r²SCAN run on NaLuRhSb in F-43m finished: lattice parameter a = 6.715 Å, density = 9.271 g/cc, average nearest-neighbor distance = 2.908 Å
r²SCAN+SOC run on CuAuSn in I4/mmm, uniaxially strained by +2.4% along [100] finished: calculated energy band gap = 0.00 eV
HSEsol run on BaGe2 in P6/mmm finished: volume = 27.3 Å^3/atom [measured: BaGe2 (I41/amd): volume = 27.93 Å³/atom (diffraction)]
MACE-MPA-0 (machine-learned potential) run on Cd2Zn3STe4 in R3m finished: volume = 30.6 Å^3/atom